DFT results

GaLaMg [No. 189]; LAK; density of states within about 0.4 eV of the Fermi level 0.384 states/eV per atom
marcasite FeTe2 [Pnnm], Sb substituting for Te, 1 in 16; r2SCAN; density of states within about 0.4 eV of the Fermi level 0.324 states/eV per atom
GaHf2Sb3 [No. 115], lead on the gallium site (Pb_Ga), 1-in-4 replacement; PBEsol; density of states within about 0.4 eV of the Fermi level 0.364 states/eV per atom
TaC [No. 139], neutral tantalum vacancy (V_Ta), biaxially strained by -1.6% in the (001) plane, cell of 32 atoms; PBE; density of states within about 0.4 eV of the Fermi level 0.308 states/eV per atom
Cu2SSe [No. 156], neutral sulfur vacancy (V_S) (site 2 of 3), 36-site supercell; PBE; density of states within about 0.4 eV of the Fermi level 0.419 states/eV per atom
NiCoSi4 [No. 123]; r2SCAN+rVV10; density of states within about 0.4 eV of the Fermi level 0.177 states/eV per atom
TiHfSi4 [No. 22], neutral silicon vacancy (V_Si) (14-fold site), 36-site supercell; PBE; density of states within about 0.4 eV of the Fermi level 0.414 states/eV per atom
Al4Ru3Ni [No. 229]; r2SCAN (remark: doubtful); density of states within about 0.4 eV of the Fermi level 0.483 states/eV per atom
WGeSi [No. 123], tin on the germanium site (Sn_Ge), 1-in-8 replacement; PBEsol; density of states within about 0.4 eV of the Fermi level 0.212 states/eV per atom
Pb3Ga [No. 194]; PBE; density of states within about 0.4 eV of the Fermi level 0.560 states/eV per atom
2Ha-TaSe2; PBE+D3(BJ) (remark: doubtful); density of states within about 0.4 eV of the Fermi level 0.644 states/eV per atom
InNb2C MAX phase, neutral interstitial nitrogen atom (N_i), 32-site supercell; optB88-vdW; density of states within about 0.4 eV of the Fermi level 0.492 states/eV per atom
MnCuSb [No. 119], cadmium on the antimony site (Cd_Sb), 1-in-8 replacement; LDA; density of states within about 0.4 eV of the Fermi level 0.375 states/eV per atom; spin polarisation near the Fermi level -6.73 %; net spin moment of the cell 0.132 μB; largest spin moment on one atom 4.199 μB
LiMnAs [P4/nmm]; r2SCAN (remark: not the ground state); density of states within about 0.4 eV of the Fermi level 0.568 states/eV per atom; spin polarisation near the Fermi level 4.50 %; largest spin moment on one atom 3.274 μB; vs expt.: LiMnAs (tetragonal, antiferromagnetic, P4/nmm): ordered moment 3.72 μB (for Mn, 1.6 K, neutron powder diffraction)
HgCuBa2S4 [No. 123]; r2SCAN (remark: doubtful); density of states within about 0.4 eV of the Fermi level 0.114 states/eV per atom
Ru3NbTi2 [No. 65]; MS2 (remark: doubtful); density of states within about 0.4 eV of the Fermi level 0.533 states/eV per atom
SnGe3 [No. 156], neutral germanium vacancy (V_Ge) (site 5 of 6), 32-site supercell; LDA (remark: doubtful: a label or description may not fit the structure that was computed); density of states within about 0.4 eV of the Fermi level 0.239 states/eV per atom
VTiO4 [No. 65], neutral vanadium vacancy (Vac_V), 24-site supercell; r2SCAN; density of states within about 0.4 eV of the Fermi level 0.196 states/eV per atom; spin polarisation near the Fermi level -41.54 %; net spin moment of the cell 0.817 μB; largest spin moment on one atom 0.088 μB
HfTiC2 [C2/m]; PBEsol; density of states within about 0.4 eV of the Fermi level 0.161 states/eV per atom
In4BAs2Sb3 [No. 8], lead on the indium site (Pb_In) (next to 4 Sb), 1-in-12 replacement; PBE; density of states within about 0.4 eV of the Fermi level 0.163 states/eV per atom
Cu2Pt [No. 164], iron on the platinum site (Fe_Pt), 1-in-9 replacement; PBE; density of states within about 0.4 eV of the Fermi level 0.436 states/eV per atom; spin polarisation near the Fermi level -6.61 %; net spin moment of the cell 3.016 μB; largest spin moment on one atom 2.839 μB
VTaC [No. 164]; LAK; density of states within about 0.4 eV of the Fermi level 0.363 states/eV per atom
SnGeSe4 [P-3m1], In substituting for Sn, 1 in 4; PBE+rVV10L (remark: doubtful); density of states within about 0.4 eV of the Fermi level 0.372 states/eV per atom
Ni3CoFe4 [No. 65]; PBEsol (remark: doubtful); density of states within about 0.4 eV of the Fermi level 1.070 states/eV per atom; spin polarisation near the Fermi level -18.48 %
R8 Ge [R-3]; SCAN; density of states within about 0.4 eV of the Fermi level 0.138 states/eV per atom
WNbS3Se [No. 156], neutral sulfur-on-tungsten antisite (S_W), 24-site supercell; PBE+D3(BJ) (remark: doubtful); density of states within about 0.4 eV of the Fermi level 0.540 states/eV per atom
Al4CuRu [No. 123], neutral interstitial carbon atom (C_i), 24-site supercell; r2SCAN; density of states within about 0.4 eV of the Fermi level 0.311 states/eV per atom
Hf3S2Se2Te2, phosphorus on the tellurium site (P_Te) in a sheet, 1-in-6 replacement; r2SCAN; density of states within about 0.4 eV of the Fermi level 0.099 states/eV per atom
Hf4CN3 [Pm-3m], neutral Hf vacancy (next to 6 N), 32-atom cell; PBE; density of states within about 0.4 eV of the Fermi level 0.219 states/eV per atom
Li2N2S5O [No. 5]; LDA; density of states within about 0.4 eV of the Fermi level 0.227 states/eV per atom
PtSeTe [P3m1]; PBE+D3(BJ); density of states within about 0.4 eV of the Fermi level 0.324 states/eV per atom
Ga3Ge2 [No. 166], neutral gallium vacancy (V_Ga) (next to 6 Ga and 6 Ge), 35-site supercell; r2SCAN; density of states within about 0.4 eV of the Fermi level 0.409 states/eV per atom